Computed values

zirconium disulphide, thin (001)-oriented layer, t ≈ 13 Å, outermost S atoms replaced with Te
functional: HSE06
remark: doubtful: the k-points may have missed a band edge, or a crossing of bands
VBM depth below vacuum: 5.11 eV

Pd8SnAs2 [P-1], (100) surface, 4.5 Å film
functional: PBEsol
calculated bandgap energy: 0.00 eV

tetragonal ScTiAg4 [No. 123], (110) surface, 9.7 Å thick film
functional: HSE12
calculated bandgap energy: 0.00 eV

tetragonal RuIr5Ga4 [No. 123], (110) surface, 8.0 Å thick film
functional: vdW-DF-cx
remark: doubtful: it includes the strain energy of another functional's geometry
surface energy σ: 2.23 J/m2

hexagonal Gd3FeAlS7 [No. 173], neutral interstitial fluorine, calculated in a cell of 24 atoms
functional: PBEsol
net spin magnetic moment per cell: 43 Bohr magnetons
maximum local spin moment: 6.902 Bohr magnetons

monoclinic iridium dinitride [No. 14], silver at the iridium position, on 1 of 16 sublattice sites
functional: r2SCAN
cell length a: 4.860 Å
b-axis length: 4.900 Å
c-axis length: 4.887 Å
mean dopant–neighbour distance over the 6 closest atoms: 2.174 Å
ΔV/V (per-atom volumes): 1.058 %

Ag4Cu3 [I4mm], (100) surface, 5.6 Å film
functional: HSE06
remark: doubtful: it includes the strain energy of another functional's geometry
surface energy σ: 0.98 J/m2

hexagonal Co3PdNi2 [No. 187]
functional: r2SCAN
electronic density of states near the Fermi level (within about 0.4 eV): 0.967 states/eV per atom
spin polarization near the Fermi level: -70.00 %
maximum local spin moment: 2.054 Bohr magnetons

SrO3 [Aea2], (100) surface, 14.7 Å film
functional: r2SCAN+D3(BJ)
electron affinity χ: 1.46 eV

tetragonal Ga5Al2PAs6 [No. 119]
functional: PBE0
calculated maximum gap around the Fermi energy: 2.350 eV
calculated energy separation between the highest filled and lowest empty states: 2.350 eV

LaNi4Cu [F-43m], Ag substituting for Cu, 1 in 4
functional: MACE-MPA-0 (machine-learned potential)
substitution energy E_sub: -0.05 eV

tetragonal CaAuAl [No. 129], (100) surface, 6.4 Å thick film
functional: r2SCAN+SOC
surface energy σ: 1.05 J/m2

SrRu2O6 [P-31m], Mg substituting for Ru, 25% Mg
functional: rSCAN
calculated energy separation between the highest filled and lowest empty states: 0.000 eV

Co4PdNi [Amm2], (110) surface, 4.3 Å film
functional: PBEsol
electronic density of states near the Fermi level (within about 0.2 eV): 1.218 states/eV per atom
spin polarization near the Fermi level: -75.79 %
maximum local spin moment: 1.921 Bohr magnetons

Co3Si [Pmmn], (100) surface, 5.9 Å film
functional: r2SCAN
vacuum work function: 4.86 eV

InGeO3 [P-31m]
functional: mBJ
calculated maximum gap around the Fermi energy: 3.380 eV
calculated energy separation between the highest filled and lowest empty states: 3.380 eV

trigonal Ti2Ni3Cu [No. 164], (11-20) surface, 8.3 Å thick film
functional: r2SCAN+rVV10
vacuum work function: 4.33 eV

cubic lanthanum aluminum oxide
functional: HSE06
calculated bandgap energy: 4.88 eV
expt.: LaAlO3 (R-3c): band gap 5.6 eV (single crystal, optical measurement)

cubic Pd2NiZn [No. 225], neutral zinc vacancy, 32-atom host supercell, chemical potentials taken from the elemental phases
functional: PBEsol
defect formation energy: 2.43 eV

moly disilicide, thin (001)-oriented layer, t ≈ 8 Å, outermost Si atoms replaced with As
functional: LDA
vacuum work function: 4.96 eV

orthorhombic FeMnNi3 [No. 44]
functional: PBEsol
net spin moment: 1.36 μB per atom

tetragonal Hf5Te4 [No. 87], indium at the hafnium position (13-fold site), on 1 of 15 sublattice sites
functional: r2SCAN
c-axis length: 3.838 Å
mean dopant–neighbour distance over the 13 closest atoms: 3.282 Å
ΔV/V (per-atom volumes): 1.265 %

monoclinic NbW2S5Te [No. 8]
functional: TASK
electronic density of states near the Fermi level (within about 0.4 eV): 0.323 states/eV per atom

monoclinic Al2TaNbO8 [No. 5], neutral antisite tantalum on the aluminum sublattice (site 1 of 2), calculated in a cell of 24 atoms
functional: PBEsol+DMFT
maximum long-time d-shell magnetic moment in the paramagnetic phase: 0.929 Bohr magnetons
largest unscreened (instantaneous) d-shell local moment: 1.531 Bohr magnetons